Calculated properties

- MgGaTlSe2Te2 (C2), +4.5% shear strain between [001] and [010]: HSE06 hybrid DFT calculated E_g (direct) 1.274 eV, total energy per atom referenced to zero strain 3.751 meV/atom, tangential stress 0.865 GPa
- PtZn2O4 (No. 65): DFT-LDA calculated E_g (direct) 1.137 eV
- GeSi4 (I-4m2), at 0.5 GPa: DD-PBE0 calculated E_g (direct) 0.899 eV
- Sr2Sb2O7 (Imma), -0.8% biaxial strain in the (001) plane: HSE06 hybrid DFT calculated E_g (direct) 3.766 eV
- AlGa2Y2As5 (No. 160): HSE06 hybrid DFT calculated E_g (direct) 1.246 eV
- ZnCd2Mg3O6 (No. 38): B3LYP calculated E_g (direct) 3.130 eV
- zinc telluride, shear strain of +2.25% between the [001] and [110] directions: HSEsol calculated E_g (direct) 2.020 eV [experimental value: unstrained ZnTe (F-43m): band gap 2.39 eV (2 K)]
- Zn2LiNaK2Se4 (No. 21), at the lattice parameters of K2NaLiZn2Te4: HISS calculated E_g (direct) 2.472 eV